rhombohedral bismuth ferrite (space group R3c) by r2SCAN+D4, Reuss's bound, as under hydrostatic pressure -> bulk modulus 110 GPa [expt.: bulk modulus 100 GPa (powder, synchrotron XRD in a diamond anvil cell at room temperature)]
titanite (calcium titanium silicate) (space group C2/c) by PBE0, Reuss's bound, as under hydrostatic pressure -> bulk modulus 131 GPa [expt.: bulk modulus 131.4 GPa (titanite structure, A2/a, isothermal, high-pressure phase, fit to data above 3.6 GPa, K' fixed at 4, high-pressure X-ray diffraction)]
titanium tin carbide MAX phase by rev-vdW-DF2 -> bulk modulus 143 GPa [expt.: bulk modulus 152 GPa (211 MAX phase, hexagonal, powder, 300 K, high-pressure synchrotron XRD in DAC)]
beta-brass (CuZn) by HSE06 -> bulk modulus 112 GPa [expt.: bulk modulus 116 GPa]
geversite (platinum diantimonide) by optB86b-vdW -> bulk modulus 111 GPa
chalcopyrite copper indium diselenide by LDA -> bulk modulus 70 GPa [expt.: bulk modulus 53.6 GPa (chalcopyrite)]
rock-salt LiBr (space group Fm-3m) by revPBE -> bulk modulus 22 GPa [expt.: bulk modulus 23.52 GPa (NaCl structure, ultrasonic)]
spherocobaltite (cobalt carbonate) by RPBE, Reuss's bound, as under hydrostatic pressure -> bulk modulus 94 GPa [expt.: bulk modulus 125 GPa]
Bi4Ge3O12 (space group I-43d) by r2SCAN+D4 -> bulk modulus 61 GPa
Ta₄AlC₃ MAX phase by SCAN -> bulk modulus 254 GPa [expt.: bulk modulus 261 GPa (powder, anvil cell compression)]
skutterudite CeFe₄P₁₂ by LDA -> bulk modulus 186 GPa [expt.: bulk modulus 162 GPa (filled skutterudite, high-pressure X-ray diffraction)]
Mn₅Si₃O₁₂ (space group Ia3̄d) by HSEsol -> bulk modulus 161 GPa [expt.: bulk modulus 151.6 GPa (garnet, single crystal, K0' = 6.4, high-pressure X-ray diffraction)]
normal spinel magnesium aluminate by r2SCANh -> bulk modulus 206 GPa [expt.: bulk modulus 196.9 GPa (spinel, single crystal, 298 K, adiabatic)]
LaB6 (space group Pm-3m) by optB86b-vdW -> bulk modulus 176 GPa [expt.: bulk modulus 163.2 GPa (single crystal, 300 K, derived from measured elastic constants, sound velocity)]
MnB4 (space group P21/c) by AM05 -> bulk modulus 293 GPa [expt.: bulk modulus 254 GPa (monoclinic, Peierls-distorted, synchrotron powder X-ray diffraction in diamond anvil cell)]
α-ferric oxide by r2SCAN+D4 -> bulk modulus 219 GPa [expt.: bulk modulus 225 GPa (hematite (corundum), 298 K, isothermal, K' fixed at 4)]
Ni₃Sn₄ (space group C2/m) by PBE -> bulk modulus 99 GPa
rock-salt palladium hydride by r2SCAN+D4 -> bulk modulus 202 GPa [expt.: bulk modulus 187 GPa (polycrystal, X-ray diffraction in a diamond anvil cell)]
CuAs2O4 (space group P42/mbc) by revPBE+D3 -> bulk modulus 36 GPa
Ti3SiC2 (space group P63/mmc) by B3LYP -> bulk modulus 188 GPa [expt.: bulk modulus 187 GPa (polycrystal)]
fluorapatite (calcium fluoride phosphate) by SCAN -> bulk modulus 98 GPa [expt.: bulk modulus 94 GPa (fluorapatite, mineral, ultrasonic)]
beryllium carbide (space group Fm3̄m) by HSEsol -> bulk modulus 216 GPa
hexagonal La2O3 (space group P-3m1) by BEEF-vdW -> bulk modulus 110 GPa [expt.: bulk modulus 113 GPa (A-type hexagonal)]
szomolnokite (FeSO4·H2O) (space group C2/c) by r2SCAN, Reuss's bound, as under hydrostatic pressure -> bulk modulus 47 GPa [expt.: bulk modulus 45 GPa (high-pressure diffraction)]
monoclinic gallium oxide by PBE+D3 -> bulk modulus 162 GPa [expt.: bulk modulus 185 GPa (β, single crystal)]
CeVO4 (space group I41/amd) by rev-vdW-DF2 -> bulk modulus 114 GPa [expt.: bulk modulus 125 GPa (zircon, powder, 300 K, high-pressure synchrotron XRD)]
fluorite cadmium fluoride by LAK -> bulk modulus 116 GPa [expt.: bulk modulus 100.56 GPa (fluorite, 295 K, isothermal, ultrasonic pulse)]
Na2Mg(CO3)2 (space group R-3) by vdW-DF-cx -> bulk modulus 68 GPa [expt.: bulk modulus 71.1 GPa (single crystal, synchrotron single-crystal XRD in a diamond-anvil cell to 13.7 GPa)]
AlB2-type VB2 (space group P6/mmm) by r2SCAN -> bulk modulus 297 GPa [expt.: bulk modulus 322 GPa]
sodium nitrite (space group Imm2) by r2SCANh, Reuss's bound, as under hydrostatic pressure -> bulk modulus 29 GPa [expt.: bulk modulus 21.9 GPa (single crystal, diamond-anvil single-crystal XRD)]
rock-salt RbCl (space group Fm-3m) by optB88-vdW -> bulk modulus 18 GPa [expt.: bulk modulus 15.6 GPa (ultrasonic)]
paraelectric cesium dihydrogen phosphate by HSEsol, Reuss's bound, as under hydrostatic pressure -> bulk modulus 22 GPa